DFT results

Compound, Symmetry, System, Functional, Remark, Result, measured
V4PtGa3, P-4m2, "double counting: fixed, bands: pbesol, kelvin: 600", "PBEsol+DMFT at 600 K with a fixed double counting, paramagnetic", -, "paramagnetic DMFT band gap 0.0 eV; m*/m_DFT from DMFT 1.47; DMFT electronic specific heat coefficient per formula unit 36.2 mJ/(mol K²); max. long-lived local moment m_z (DMFT, PM phase) 0.46 μB; maximum DMFT instantaneous local moment √⟨m_z²⟩ 1.95 μB", -
Zn3WO5, P3, -, r2SCAN, -, cell volume per atom 11.3 Å³ per atom, -
In2Ge3N4, P-1, -, r2SCAN, -, cell volume per atom 16.2 Å³ per atom, -
hcp elemental barium, P63/mmc, -, r2SCAN, -, cell volume per atom 66.1 Å³ per atom, "Ba (Im-3m): volume 63.44 Å³/atom (300 K, diffraction)"
BaC, Amm2, -, r2SCAN+rVV10, -, net magnetization 0.00 Bohr magnetons per atom, -
Ba2N, R-3m, -, r2SCAN, -, formation enthalpy -0.59 eV per atom, -
MnAl2, I4/mmm, without spin polarization, r2SCAN, -, formation enthalpy -0.06 eV per atom, -
BaAg2Se2, I41/amd, (100) surface, r2SCAN, may be polar, surface formation energy 0.45 J m-2, -
Sc2ZrO5, P-1, without spin polarization, r2SCAN, -, formation enthalpy -3.76 eV per atom, -
Ti2V3N5, C2/m, -, r2SCAN, -, density 5.75 g/cm3; energy relative to competing phases 39 meV per atom; electronic density of states at the Fermi level N(E_F) 0.28 per eV per atom, -
GeAs4Te7, P-3m1, -, G0W0@HSE06 with spin-orbit coupling, -, signed inversion gap at the G0W0 level (negative when bands are inverted) 0.41 eV; classification margin from one-shot GW 0.41 eV; persistent inversion energy in the single-shot GW approximation 0.41 eV, -
FeMo2O4, I41/amd, -, r2SCAN+U, the magnetic order is undecided, net magnetization 0.00 Bohr magnetons per atom, -
IrAsO5, P21212, -, r2SCAN+rVV10, the magnetic order is undecided, max. atomic moment 0.26 μB; μ_0M 0.05 T; Fermi-level spin polarization magnitude 11 %; E(lowest non-FM order) − E(FM) 0.0 meV per magnetic atom, -
ScAlCO, R-3m, (01-12) surface plane, r2SCAN, -, surface formation energy 1.60 J m-2, -
Nb3MnC, Cmcm, -, r2SCAN, -, net magnetization 0.00 Bohr magnetons per atom, -
Re(NH3)2O(OH)2·2H2O, P21/c, -, r2SCAN+rVV10, -, K_0 46 GPa, -
Ti4MnIn3, P4/mmm, -, r2SCAN, -, density 6.61 g/cm3; energy relative to competing phases 32 meV per atom; cohesive energy of the solid 3.88 eV per atom; electronic density of states at the Fermi level N(E_F) 0.53 per eV per atom, -
AlMo3O6, C2/m, -, r2SCAN, -, cell volume per atom 11.0 Å³ per atom, -
chalcopyrite lithium aluminum ditelluride, -, -, HSE06, -, cell volume per atom 30.0 Å³ per atom, -
SrMoSiO6, P1, -, r2SCAN, -, computed E_g^dir 3.58 eV, -
RbBC8, P-62m, -, r2SCAN, -, K_0 89 GPa, -
AgCo2O4, R-3m, -, r2SCAN+U, -, max. atomic moment 0.98 μB; μ_0M 0.00 T; E(lowest non-FM order) − E(FM) -28 meV per magnetic atom, -
Sc3Ge, Pbcm, -, r2SCAN, -, formation enthalpy -0.54 eV per atom, -
Zr3CoC3, Pmmm, -, PBEsol, -, max. atomic moment 1.06 μB; μ_0M 0.00 T; Fermi-level spin polarization magnitude 0.00 %; E(lowest non-FM order) − E(FM) -21 meV per magnetic atom, -
La2TbTiO6, P21/c, -, r2SCAN+U, -, density 6.82 g/cm3; energy relative to competing phases 39 meV per atom, -
Ca2Os2O7, P3121, -, HSE06, -, computed electronic band gap 0.72 eV, "Ca2Os2O7 (Imma): optical gap 0.24 eV (roughly, a direct gap, at 20 K, by linear extrapolation of optical conductivity, on a polycrystal)"
ZnMoN2, R3m, -, r2SCAN, -, K_0 275 GPa, -
NiSe4, P21, -, r2SCAN+rVV10, -, formation enthalpy -0.17 eV per atom, -
Cs9MgAs8Cl7, P-42m, (103) surface plane, r2SCAN+rVV10, perhaps lowered by a distortion, surface formation energy 0.18 J m-2, -
CoNi, Pnma, (102) surface, PBEsol, -, surface formation energy 2.63 J m-2, -
Ga3Br5, C2/m, -, r2SCAN+rVV10, -, cell volume per atom 30.6 Å³ per atom, -
Bi2Sb2TeSe5, Pm, -, HSE06, -, computed electronic band gap 0.55 eV, -